Calculated properties

We ran HSE06@PBE on a neutral Te vacancy defect (Vac(Te)) (site 3 of 3) in a sheet of Ga2TeSe (36-atom cell) and found that its computed largest spacing between adjacent energy levels near the Fermi level is 1.729 eV and its computed HOMO-LUMO gap is 1.729 eV.

When a neutral Zn interstitial (Zn(i)) in ZnBe3O3Se (No. 6) (32-atom cell) is calculated with RPBE, the computed largest spacing between adjacent energy levels near the Fermi level is 1.590 eV and the computed HOMO-LUMO gap is 1.590 eV.

As measured, TiZrBa2O6 (alloy, Pm-3m) has a band gap of 3.3 eV (diffuse reflectance). When TiZrBa2O6 (No. 25) is calculated with HSE06 hybrid DFT, the computed largest spacing between adjacent energy levels near the Fermi level is 3.911 eV and the computed HOMO-LUMO gap is 3.911 eV.

Experimentally, Al0.5In0.5N (alloy, wurtzite, P63mc) has an optical gap of 2.56 eV (film, sputtered on sapphire, degenerate n-type 10^20-10^21 cm-3, Burstein-Moss shifted). When InAlN2 (P3m1) is calculated with PBE0@PBE, the computed largest spacing between adjacent energy levels near the Fermi level is 2.704 eV and the computed HOMO-LUMO gap is 2.704 eV.

We ran TPSS on SnGeO4 (No. 31) and found that its computed largest spacing between adjacent energy levels near the Fermi level is 1.202 eV and its computed HOMO-LUMO gap is 1.202 eV.

We ran HSE06 hybrid DFT on BiScO3 (No. 161) and found that its computed largest spacing between adjacent energy levels near the Fermi level is 4.263 eV and its computed HOMO-LUMO gap is 4.263 eV.

When a neutral Cu vacancy defect (Vac(Cu)) in CuAuNa6O4 (No. 65) (48-atom cell) is calculated with HSE06+D4, the computed largest spacing between adjacent energy levels near the Fermi level is 1.769 eV, the computed HOMO-LUMO gap is 0.691 eV, the total spin magnetic moment of the cell is 1 Bohr magnetons and the largest on-site spin moment is 0.488 Bohr magnetons.

When F replacing O (F(O)) (next to 4 Mg and 2 Zn) in ZnMg4O5 (No. 12) (10% F) is calculated with PBE+D3, the computed largest spacing between adjacent energy levels near the Fermi level is 2.762 eV and the computed HOMO-LUMO gap is 0.000 eV.

As measured, Mg0.25Zn0.75O (alloy, wurtzite, P63mc) has a band gap of 3.8 eV (film, 300 K, optical absorption). When a neutral O vacancy defect (Vac(O)) (next to 6 Zn) in Zn3MgO4 (No. 221) (32-atom cell) is calculated with DFT (PBE), the computed largest spacing between adjacent energy levels near the Fermi level is 1.425 eV and the computed HOMO-LUMO gap is 1.425 eV.

When LiNaGeTeO6 (No. 146) is calculated with HSE06@PBE, the computed largest spacing between adjacent energy levels near the Fermi level is 5.061 eV and the computed HOMO-LUMO gap is 5.061 eV.

We ran PW91 on GaIn3Se4 (No. 156) and found that its computed largest spacing between adjacent energy levels near the Fermi level is 0.345 eV and its computed HOMO-LUMO gap is 0.345 eV.

We ran PBE0@PBE on the neutral Ar interstitial (Ar(i)) in AlIn3N4 (No. 6) (32-atom cell) and found that its computed largest spacing between adjacent energy levels near the Fermi level is 1.921 eV and its computed HOMO-LUMO gap is 1.921 eV.

Experiment gives undoped NaBr (rock-salt, Fm-3m) a band gap of 7.5 eV (approximate). When Te replacing Br (Te(Br)) in rock-salt sodium bromide (No. 225) (1 in 16) is calculated with AM05, the computed largest spacing between adjacent energy levels near the Fermi level is 3.033 eV and the computed HOMO-LUMO gap is 0.000 eV.

When Ge substituting for In in InTaO4 (Cmmm) (under +2% of biaxial strain in the (100) plane ({110} on the underlying tetragonal axes), 1 in 4) is calculated with mBJ, the computed largest spacing between adjacent energy levels near the Fermi level is 2.871 eV and the computed HOMO-LUMO gap is 0.000 eV.

Experimentally, Ga2PAs (alloy, F-43m) has a band gap of 2.0 eV (300 K). We ran PBEsol+D3(BJ) on CuAu-ordered Ga2PAs and found that its computed largest spacing between adjacent energy levels near the Fermi level is 1.076 eV and its computed HOMO-LUMO gap is 1.076 eV.

When a neutral S interstitial (S(i)) in W2SSe3 (No. 31) (24-atom cell) is calculated with HSE06 hybrid DFT (remark: doubtful: the step to a band edge, which was taken from another method's bands, may not hold here), the computed largest spacing between adjacent energy levels near the Fermi level is 1.200 eV and the computed HOMO-LUMO gap is 1.200 eV.

When a neutral Hf-on-Mn antisite defect (Hf(Mn)) in HfMnO3 (No. 161) (40-atom cell) is calculated with r2SCAN meta-GGA (remark: doubtful: the moment doesn't fit the electron count, so bands are partly filled on this k-mesh), the computed largest spacing between adjacent energy levels near the Fermi level is 2.039 eV and the computed HOMO-LUMO gap is 0.000 eV.

Measurements on undoped TaScBa2O6 (Fm-3m) find a band gap of 4.66 eV (powder, diffuse reflectance). We ran DFT (PBE) on P replacing O (P(O)) (next to 2 Ta) in TaScBa2O6 (No. 38) (16.7% P) and found that its computed largest spacing between adjacent energy levels near the Fermi level is 0.741 eV and its computed HOMO-LUMO gap is 0.000 eV.

We ran HSEsol on In4AsPO10 (P1) and found that its computed largest spacing between adjacent energy levels near the Fermi level is 2.688 eV and its computed HOMO-LUMO gap is 2.688 eV.

Measurements on AlF3 (R-3c) find a band gap of 11.0 eV (approximate value). We ran DFT-LDA on alpha-aluminium trifluoride and found that its computed largest spacing between adjacent energy levels near the Fermi level is 7.818 eV and its computed HOMO-LUMO gap is 7.818 eV.

We ran vdW-DF on Cd8SSe7 (No. 6) and found that its computed largest spacing between adjacent energy levels near the Fermi level is 0.589 eV and its computed HOMO-LUMO gap is 0.589 eV.

We ran HSE06 hybrid DFT on Hf replacing Sc (Hf(Sc)) in orthorhombic perovskite scandium orthoaluminate (25% Hf) and found that its computed largest spacing between adjacent energy levels near the Fermi level is 6.145 eV and its computed HOMO-LUMO gap is 0.000 eV.

Measurements on undoped ZnS (β, F-43m) find a band gap of 3.54 eV (300 K). When Ag replacing Zn (Ag(Zn)) in zinc blende ZnS (25% Ag) is calculated with PBE0, the computed largest spacing between adjacent energy levels near the Fermi level is 2.997 eV and the computed HOMO-LUMO gap is 0.000 eV.

We ran HSE06@PBE on a neutral H vacancy in SrHBr (P4/nmm) (24-atom cell) and found that its computed largest spacing between adjacent energy levels near the Fermi level is 3.054 eV, its computed HOMO-LUMO gap is 1.562 eV, its total spin magnetic moment of the cell is 1 Bohr magnetons and its largest on-site spin moment is 0.037 Bohr magnetons.

In experiments on undoped KCl (Fm-3m), the band gap is 8.7 eV (single crystal, direct). When Se substituting for Cl in rock-salt KCl (Fm-3m) (1 in 16) is calculated with DFT (PBE), the computed largest spacing between adjacent energy levels near the Fermi level is 3.894 eV and the computed HOMO-LUMO gap is 0.000 eV.

We ran HSEsol on Hg substituting for Ga (site 1 of 2) in Sc3Ga2AlN6 (P3m1) (1 in 6) (remark: doubtful: the k-mesh, or the interpolation on it, may be too coarse) and found that its computed largest spacing between adjacent energy levels near the Fermi level is 2.796 eV, its total spin magnetic moment of the cell is 0.000 Bohr magnetons and its largest on-site spin moment is 0.000 Bohr magnetons.

When zinc antimonite (No. 135) is calculated with PBE0, the computed largest spacing between adjacent energy levels near the Fermi level is 4.555 eV and the computed HOMO-LUMO gap is 4.555 eV.

We ran r2SCAN meta-GGA on Si replacing As (Si(As)) (site 4 of 6) in AlIn5As6 (No. 1) (1 in 12) and found that its computed largest spacing between adjacent energy levels near the Fermi level is 0.290 eV and its computed HOMO-LUMO gap is 0.000 eV.

We ran vdW-DF-cx on Bi substituting for Pb (site 3 of 3) in Pb3ZrTi2O9 (P4mm) (1 in 6) and found that its computed largest spacing between adjacent energy levels near the Fermi level is 2.026 eV and its computed HOMO-LUMO gap is 0.000 eV.

When InGaAl2O6 (Cm) is calculated with HSE06@PBE, the computed largest spacing between adjacent energy levels near the Fermi level is 4.483 eV and the computed HOMO-LUMO gap is 4.483 eV.

Experiment gives undoped ZnO (P63mc) a band gap of 3.44 eV (0 K, direct). When N replacing O (N(O)) in zincite (zinc monoxide) (5.56% N) is calculated with DFT (PBEsol), the computed largest spacing between adjacent energy levels near the Fermi level is 0.557 eV and the computed HOMO-LUMO gap is 0.000 eV.

We ran HSE06+D3(BJ) on ZnCd2MgS2O2 (No. 38) and found that its computed largest spacing between adjacent energy levels near the Fermi level is 2.282 eV and its computed HOMO-LUMO gap is 2.282 eV.